BaZn3Al4 in P4/mmm, Sn(Al), substitution level 1/16 by optB88-vdW → density of states within about 0.4 eV of the Fermi energy 0.335 states/eV per atom
Ag12InSn3 in P4/mmm by r²SCAN → density of states within about 0.4 eV of the Fermi energy 0.312 states/eV per atom
La2Pt6PdB in R-3m, Ga substituting for Pt, 1 in 24 by r2SCAN+SOC → density of states within about 0.4 eV of the Fermi energy 0.449 states/eV per atom
Ca2AgIn8 in P4/mmm by r²SCAN → density of states within about 0.4 eV of the Fermi energy 0.400 states/eV per atom
NiAs-type SnCu, Pd(Sn), 6.25% Pd substitution by HSE → density of states within about 0.4 eV of the Fermi energy 0.299 states/eV per atom
γ′-Ni3Al by r²SCAN → density of states within about 0.4 eV of the Fermi energy 0.607 states/eV per atom, near-EF spin polarization -51.01 %, maximum local spin moment 0.343 μ_B [experiment: ordered moment 0.075 μB (cubic Cu3Au type (L1_2), for Ni, magnetisation)]
Pt12PdIn3 in P4/mmm, Mg(In) (site 1 of 2), substitution level 1/6 by SCAN+rVV10 → density of states within about 0.4 eV of the Fermi energy 0.792 states/eV per atom
CaYIn6 in P4/mmm, Sr substituting for Y, 1 in 4 by r²SCAN → density of states within about 0.4 eV of the Fermi energy 0.445 states/eV per atom
Hf3Si2 in P4/mbm, Ga(Si), substitution level 1/12 by r²SCAN → density of states within about 0.4 eV of the Fermi energy 0.629 states/eV per atom
D0c Pt3Al, W(Pt) (site 1 of 2), substitution level 1/24 by rMS-RPBEl (remark: doubtful) → density of states within about 0.4 eV of the Fermi energy 0.520 states/eV per atom
Fe5CoNi4 in P4/mmm, Zn substituting for Fe (site 2 of 3), 20% Zn by r²SCAN → density of states within about 0.4 eV of the Fermi energy 0.625 states/eV per atom, near-EF spin polarization -55.22 %, total spin moment ms of the cell 15.42 μ_B, maximum local spin moment 2.980 μ_B
Sc2Cu3Ga in R-3m by WC → density of states within about 0.4 eV of the Fermi energy 0.846 states/eV per atom
YFeSi in P4/nmm, La(Y), substitution level 1/8 by OFR2 → density of states within about 0.4 eV of the Fermi energy 0.833 states/eV per atom
SrLaRh2N2 in P-4m2, neutral Vac(Sr), supercell size: 24 atoms by r²SCAN (remark: doubtful) → density of states within about 0.4 eV of the Fermi energy 0.379 states/eV per atom
MgHfPt14 in P4/mmm by r²SCAN → density of states within about 0.4 eV of the Fermi energy 1.014 states/eV per atom
NbIr in P4/mmm by LDA → density of states within about 0.4 eV of the Fermi energy 0.844 states/eV per atom
Pt3Cu2 in P4/m, neutral Vac(Cu), supercell size: 30 atoms by HSEsol → density of states within about 0.4 eV of the Fermi energy 0.594 states/eV per atom
Nb2W2SeTe7 in P3m1, Bi(Te) (site 6 of 7), substitution level 1/21 by r2SCAN+rVV10 → density of states within about 0.4 eV of the Fermi energy 0.485 states/eV per atom
Zr5Cu3 in P4/mmm, neutral Vac(Zr) (site 1 of 3), supercell size: 32 atoms by optPBE-vdW → density of states within about 0.4 eV of the Fermi energy 0.880 states/eV per atom
Ca2FeRu3Si2P2 in C2 by mBEEF → density of states within about 0.4 eV of the Fermi energy 0.481 states/eV per atom
CeSeH in P63/mmc by GGA-PBEsol → density of states within about 0.4 eV of the Fermi energy 2.194 states/eV per atom, near-EF spin polarization 78.84 %, maximum local spin moment 0.797 μ_B
NbWS2Se2 in Cm by r²SCAN → density of states within about 0.4 eV of the Fermi energy 0.386 states/eV per atom
Pt3Cu8 in C2/m by r²SCAN → density of states within about 0.4 eV of the Fermi energy 0.341 states/eV per atom
NiTa2S6, neutral Vac(S) (next to 1 Ni) in a sheet, supercell size: 27 atoms by r²SCAN → density of states within about 0.4 eV of the Fermi energy 0.212 states/eV per atom, near-EF spin polarization 4.21 %, maximum local spin moment 0.682 μ_B
FeCo2Ga in Fm-3m, Rh(Fe), substitution level 1/8 by LDA → density of states within about 0.4 eV of the Fermi energy 0.750 states/eV per atom, near-EF spin polarization -33.89 %, total spin moment ms of the cell 36.93 μ_B, maximum local spin moment 2.636 μ_B
Y2RhPt5 in Pbam, neutral Pt vacancy (site 2 of 3), 32-atom cell by r²SCAN → density of states within about 0.4 eV of the Fermi energy 0.732 states/eV per atom
CdGeP2 in Cm by BEEF-vdW → density of states within about 0.4 eV of the Fermi energy 0.246 states/eV per atom
MoRh7 in Fm-3m, neutral Mo vacancy, 32-atom cell by GGA-PBEsol → density of states within about 0.4 eV of the Fermi energy 1.099 states/eV per atom
NbWSi2C4 in P3m1 by vdW-DF-C09 → density of states within about 0.4 eV of the Fermi energy 0.370 states/eV per atom
ZrSnS3Te in P3m1, neutral Vac(S) (site 2 of 3), supercell size: 24 atoms by HSE12 → density of states within about 0.4 eV of the Fermi energy 0.090 states/eV per atom
Mg3Pt3Zn2 in P63/mcm, Al(Zn), substitution level 1/8 by r²SCAN → density of states within about 0.4 eV of the Fermi energy 0.346 states/eV per atom
Sn5Ge4Si in C2, Al substituting for Sn (site 4 of 5), 1 in 15 by r²SCAN → density of states within about 0.4 eV of the Fermi energy 0.141 states/eV per atom